Computed values

AsBa$_{24}$Bi$_{15}$O$_{64}$ (R3m); r2SCAN; net magnetic moment 0.0 μB per atom
Cl$_6$Cu$_2$Tc (R$\bar{3}$); r2SCAN+rVV10; formation energy -0.9 eV per atom
BO$_9$Sm$_3$W (P6$_3$); r2SCAN (remark: 4f moments left out); net magnetic moment 0.0 μB per atom
Al$_2$Si$_2$Tb (P$\bar{3}$m1); r2SCAN; bulk modulus 84 GPa
Zr19C18O (R-3); r2SCAN; density 6.59 g/cm³; energy above competing phases -8 meV/atom; cohesive energy 7.65 eV/atom; states at Fermi level 0.15 per eV per atom
InNbO$_8$Te$_2$ (Pca2$_1$); r2SCAN+rVV10; density 6.22 g/cm³; energy above competing phases -9 meV/atom; cohesive energy 4.95 eV/atom
β-Sn, (1 0 0) surface plane; r2SCAN+rVV10 (remark: perhaps lowered by a distortion); surface energy 0.8 J/m² [experimental value: Sn (I41/amd): mean surface energy 0.68 J/m² (at the melting point)]
Mg$_4$N$_4$Zr (P$\bar{1}$), point defect H$_{i}$; r2SCAN (remark: may include the filling of a band); binding energy of one added H atom -0.86 eV
Li15Ge4 (I-43d), (110) surface; r2SCAN; adsorption energy of H2O by r2SCAN -1.10 eV; adsorption energy of NH3 by r2SCAN -0.75 eV; adsorption energy of H2O less that of NH3 by r2SCAN -0.35 eV
Sn$_3$Ti$_5$ (P6$_3$/mcm), (0001) surface plane; r2SCAN; surface energy 1.5 J/m²
BaY2O4 (Pnma); r2SCAN; density 5.77 g/cm³; energy above competing phases -29 meV/atom; cohesive energy 6.68 eV/atom
Zn2TeS (I-42d); r2SCAN; density 5.09 g/cm³; energy above competing phases 39 meV/atom; cohesive energy 2.77 eV/atom
Ga$_2$S$_2$Te (Cc); HSE06; calculated least direct gap 1.54 eV; calculated band gap with spin-orbit coupling 1.51 eV
Mn2Ni (Pnma); r2SCAN; gain of a non-collinear order over the lowest collinear one 0.0 meV per magnetic atom; gain of a non-collinear order with the crystal held 0.0 meV per magnetic atom; gain of a non-coplanar order over the lowest flat or collinear one 0.0 meV per magnetic atom; gain of the lowest order found, collinear or not, over the try's own 0.0 meV per magnetic atom; net moment per magnetic atom with spins free to turn 0.00 μB; magnetisation with spins free to turn 0.00 T
6H-Ba$_3$InO$_9$Ru$_2$; r2SCAN; shear modulus 60 GPa; Young's modulus 156 GPa
MgSeTeZn (P3m1); r2SCAN+rVV10; formation energy -1.0 eV per atom
Ca$_4$CdSe$_5$ (R3m); r2SCAN+rVV10; shear modulus 6 GPa; Young's modulus 16 GPa
MgCdTeSe (R3m); r2SCAN; bulk modulus 43 GPa
Cu$_6$LaPd$_6$ (Immm), (0 1 1) surface plane; the study of adsorption in the RPA (on RPBE's orbitals and structures); energy of CO on one atom less that at its best other site, in the RPA -0.03 eV
InIr$_2$O$_6$ (P2$_1$/m); r2SCAN; elongation of the equilibrium shape 1.092; flatness of the equilibrium shape 1.33; share of the equilibrium shape on its main form of face 27 %; mean surface energy of the equilibrium shape 1.33 J/m²; formation energy of a 5 nm particle -0.934 eV per atom; sphericity of the equilibrium shape 0.91
OPrS (Cmce); r2SCAN; shear modulus 46 GPa; Young's modulus 119 GPa
NiPZr$_4$ (P4/mcc); PBEsol; formation energy -0.7 eV per atom
Ga2TeSe2 (Cc); r2SCAN; density 5.17 g/cm³; energy above competing phases 41 meV/atom; cohesive energy 3.18 eV/atom
Co$_5$Mn$_4$Zn (P4/mmm); r2SCAN; volume 12 Å³ per atom
AsGd$_{12}$O$_{28}$Ta$_3$ (C2/m); r2SCAN; density 8.34 g/cm³; energy above competing phases 15 meV/atom; cohesive energy 6.99 eV/atom
AuZn$_4$Zr (I$\bar{4}$m2), (1 0 1) surface plane; RPBE; adsorption energy of N by RPBE -0.57 eV
CCo$_2$Si$_2$Y$_2$ (C2/m), (2 0 $\bar{3}$) surface plane; r2SCAN; surface energy 1.8 J/m²
O$_7$Sn$_2$Tb$_2$ (Fd$\bar{3}$m); HSE06 (remark: 4f levels left out); calculated least direct gap 4.54 eV
MgO$_4$SnZn (Imma); a hybrid's calculation of manganese's light (HSE06 ΔSCF on r2SCAN+U's structure, scaled to measurement); energy of Mn²⁺'s emission 2.463 eV
Ba$_7$GaO$_{48}$Ta$_{16}$ (Cm); B3LYP; calculated band gap 2.0 eV
CHf$_6$N$_5$ (C2/m); r2SCAN; formation energy -1.8 eV per atom
Co$_3$Ga$_4$Mn (P4/mmm); r2SCAN; volume 12 Å³ per atom